Task: estimate the SevenNet-l3i5 (machine-learned potential) result for Ba2SrTi3O9 [Amm2] ((001)-plane biaxial strain: -1%).
Answer: volume 13 Å³ per atom

Q: What does DFT-PBEsol give for BaZrPCl [R3m]?
A: The density of states within about 0.2 eV of the Fermi level is 0.422 states/eV per atom and the mean Fermi velocity is 2.969 10⁵ m/s.

Task: estimate the DFT (LDA) result for rhombohedral K2Sn2O3.
Answer: hole mass (harmonic mean over directions) 0.141 m_e

Q: What does HSE06+D3(BJ) give for Nb2O5 [Pmmn]?
A: The theoretical smallest direct gap is 4.506 eV.
Measurements on Nb2O5 (orthorhombic, Pbam) find a band gap of 3.5 eV.

Task: estimate the DFT-PBEsol result for CsI [Fm-3m].
Answer: volume 56 Å³ per atom
In experiments on CsI (Pm-3m), the volume is 47.62 Å³/atom (diffraction).

Q: What does DFT-PBEsol give for HfSiO4 [F-43m]?
A: The formation energy is -3.1 eV per atom.
As measured, HfSiO4 (hafnon (zircon structure), I41/amd) has a formation enthalpy of -2050.6 kJ/mol (298 K, drop solution calorimetry).

Task: estimate the DFT-r2SCAN result for ordered Ba0.5Sr0.5ZrO3 [Pmm2] ((001)-plane biaxial strain: -0.75%) (remark: doubtful).
Answer: longest distance from O to its first shell of neighbours 2.138 Å

Q: What does PET-OMat-S (machine-learned potential) give for ilmenite-type ZnSnO3 [R-3]?
A: The volume is 12 Å³ per atom.